Computed values

Calculations on alpha-cristobalite GeO2 (space group P41212) (+3% biaxial strain in the (110) plane, other dimensions held) with DFT (LDA) yield a computed bandgap energy of 3.65 eV. Experimentally, unstrained GeO2 (rutile, P42/mnm) has a band gap of 4.6 eV (single crystal, spectroscopic ellipsometry).

With r2SCAN+SOC, we obtain for intermetallic AuAl (space group P6/mmm) a computed bandgap energy of 0.00 eV. Measurements on AuAl (monoclinic B31, P21/m) find a band gap of 0 eV (metallic, no gap).

With DFT-PBEsol, we obtain for Cd3Hg2S5 (space group R3m) (-1% uniaxial strain along [0001]) a computed bandgap energy of 0.16 eV.

Calculations on LuAuOSe (space group Cmme) with DFT-HSE06 yield a computed bandgap energy of 1.09 eV.

With HISS, we obtain for Al5P4Sb (space group R3m) a computed bandgap energy of 0.75 eV.

With DFT (LDA), we obtain for AlB4N5 (space group I-4m2) (-1.5% (001) biaxial strain) a computed bandgap energy of 3.02 eV.

Calculations on LiSrP (lithium strontium phosphide) (space group P63/mmc) with DFT-HSE06 yield a computed bandgap energy of 2.08 eV.

Calculations on Be3Zn2Se5 (beryllium zinc selenide) (space group R3m) with DFT-HSE06 yield a computed bandgap energy of 3.17 eV.

With DFT-r2SCAN, we obtain for Zr4Mo4Al3Ga (space group Amm2) (-2.4% biaxial strain in the (001) plane) a computed bandgap energy of 0.00 eV.

Calculations on cristobalite-type BPO4 (space group I-4) (8 GPa) with vdW-DF3-opt1 yield a computed bandgap energy of 7.67 eV.

Calculations on NaTlTe2 (sodium thallium telluride) (space group P-4m2) with DFT-HSE06 yield a computed bandgap energy of 0.70 eV.

Calculations on RbTaSICl3 (space group P1) with DFT-PBEsol yield a computed bandgap energy of 1.92 eV.